DFT results

a Pourbaix diagram (r2SCAN, with tabulated energies of ions and oxides) gives Cd2P2O7 in C2/m a maximum fraction of atoms other than O and H dissolved or released as gas at pH 5 to 9 and 0.6 to 1 V of 100 %, a Pilling–Bedworth-type ratio (O-containing solid product volume over parent volume) at the point of lowest stability in the pH 5 to 9, 0.6 to 1 V window of 0.0, a largest thermodynamic driving force for aqueous decomposition ΔG_pbx from 0.6 to 1 V at pH 5 to 9 of 0.09 eV per atom and a maximum log₁₀ solubility (mol/kg) for pH 5–9 and potentials from 0.6 to 1 V of 0.00.